ordered W<sub>0.75</sub>Mo<sub>0.25</sub>S<sub>2</sub> (P-6m2), -0.75% (0001) biaxial strain; GFN1-xTB (tight binding); mean atomic volume 17 Å^3/atom
LiTaO3 (Cmcm); GGA-PBE (remark: doubtful: it includes the strain energy of another functional's geometry); ΔE (vs. R3c phase) 147.2 meV/atom
Cr<sub>7</sub>LiO<sub>12</sub> (Im-3); r²SCAN; magnetization M 0.9 Bohr magnetons per atom
copper monobromide (Fm-3m); GGA-PBEsol; mean atomic volume 18 Å^3/atom [experiment: CuBr (F-43m): volume = 23.09 Å³/atom (diffraction)]